Simulation summary

Compound  Symmetry  Case  Theory  Remark  Average volume per atom [Å3/atom]  expt.
SrMgGa2  Fm-3m  -  DFT-LDA  -  22  -
Cu2Sn  Fm-3m  -  DFT (PBEsol)  -  18  -
hexagonal Fe3Sn  -  biaxial ε∥ = -2.4%, (0001) plane  r2SCAN meta-GGA  -  14  unstrained Fe3Sn (P63/mmc): volume = 13.98 Å³/atom (diffraction)
Si3C  P-4m2  biaxial ε∥ = +0.8%, (001) plane  Tersoff (force field)  doubtful: it relaxed to a cell whose proportions differ from the given one's by over 8%  14  -
Ta5Al  Cmmm  -  TM  -  17  -
Cs2PtCl2Br2  Pmm2  -  DFT (PBEsol)  -  38  -
Co2C  Pnnm  -2.4% uniaxial strain along [100]  MACE-MPA-0 (machine-learned potential)  -  9  unstrained Co2C (Pnnm): volume = 9.38 Å³/atom (diffraction)
Sn2GeSi9  P3m1  +1.2% uniaxial strain along [0001]  GFN1-xTB (tight binding)  -  24  -
Ba4N2BrI  R-3m  -  SCAN  -  30  -
Te2O3F2  P-1  biaxial ε∥ = -1%, (001) plane  HSE06+D3(BJ)  -  14  -
Al2PBi  I-42d  -  PET-OMAD-S (machine-learned potential)  -  25  -
Mn2F3I  Cm  -  rVV10  not the ground state  22  -